Computed values

SrGaN (1 0 0) (P4/nmm), 5.7 Å film; HSEsol; calculated band gap 0.62 eV
Ti3Ta2Ru4Co (P4mm); PBEsol; formation energy -0.50 eV per atom
Bi2Ti4O11 (C2/m), Cd substituting for Bi, 1 in 6; LDA; calculated widest gap near the Fermi level 2.074 eV; calculated gap between filled and empty levels 0.000 eV [lab value: undoped Bi2Ti4O11 (monoclinic, C2/c): optical gap 3.24 eV (powder, UV-Vis diffuse reflectance)]
Zr2GaSb3 (P-4m2), Sn substituting for Ga, 1 in 4; HSE06; substitution energy 0.44 eV
Au3Cu2Zn3 (P-62m), (10-10) surface, 12.1 Å film; r²SCAN; density of states within about 0.2 eV of the Fermi level 0.305 states/eV per atom
ScHfN2 (1 1 0) (P4/mmm), 4.5 Å film; r2SCAN+D3(BJ)+SOC; work function 2.26 eV
RhSb2 (P21/c), (001) surface, 9.0 Å film; LDA; work function 4.79 eV
SrScAs (1 0 0) (I4/mmm), 8.7 Å film; MACE-MPA-0 (machine-learned potential); surface energy 0.73 J/m²
Ti5Co4Al (P4/mmm); r²SCAN (remark: doubtful: it relaxed to a cell whose proportions differ from the given one's by over 8%); volume 13.9 Å³ per atom
AuGaTe2 (Ibam), sheet, 2 layers; TASK; hole mass (harmonic mean over directions) 0.303 m_e
Mg4Pd2Ag3 (P-3m1), substitutional Cd impurity at the Mg site (next to 7 Ag, 4 Mg and 3 Pd), 1 in 16; r²SCAN; density of states within about 0.4 eV of the Fermi level 0.330 states/eV per atom
Ta2TeSe2 (Pm); PET-OMat-S (machine-learned potential); bulk modulus 32 GPa
GaO (1 1 0) (Imm2), 5.8 Å film; SG4; work function 4.92 eV
Mn3Co2Pt2Ni5 (Pm); PBEsol+DMFT; largest lasting moment of a d shell in the paramagnet 3.596 μB; largest instantaneous moment of a d shell 3.750 μB
WRuNi2 (1 0 0) (I-4m2), 5.5 Å film; HSE06; density of states within about 0.2 eV of the Fermi level 0.704 states/eV per atom
YAgCu (1 1 0) (I4mm), 7.5 Å film; r²SCAN; work function 3.50 eV
HoCsSe2 (R-3m); PBEsol+SOC; largest spin moment on one atom 3.607 μB; largest orbital moment on one atom, in size 3.395 μB
ZnGaAlSe3Te (P1), neutral Al antisite on the Zn site, 35-atom cell, from the pure elements; HSE06 (remark: doubtful: it includes the strain energy of another functional's geometry); formation energy 1.46 eV
marcasite FeS2; PBEsol; bulk modulus 173 GPa [lab value: bulk modulus 146.5 GPa (powder, high-pressure X-ray diffraction)]
As2SSe2 (P-1), neutral interstitial Li, 50-atom cell, from the pure elements; HSE06+D3(BJ) (remark: doubtful: it includes the strain energy of another functional's geometry); formation energy -1.33 eV
AgBSe2 (I-42d); HSE06; lattice constant a 5.775 Å; lattice constant c 9.149 Å; density 6.021 g/cm³; mean distance to the nearest neighbour 2.226 Å; shortest distance between two atoms 2.082 Å
TiV6Mo5, (010) slab, about 13 Å thick ({110} on the underlying cubic axes), with W for the outermost V; LDA; density of states within about 0.2 eV of the Fermi level 0.884 states/eV per atom
NbCoAl (0 1 0) (Pnma), 3.9 Å film; r²SCAN; work function 4.58 eV
PbCd2ZnSe4 (0 1 0) (Cm), 10.6 Å film; HSE06; mean distance to the nearest neighbour 2.559 Å; distance between the film's outermost nuclei 9.314 Å; shortest distance between two atoms 2.370 Å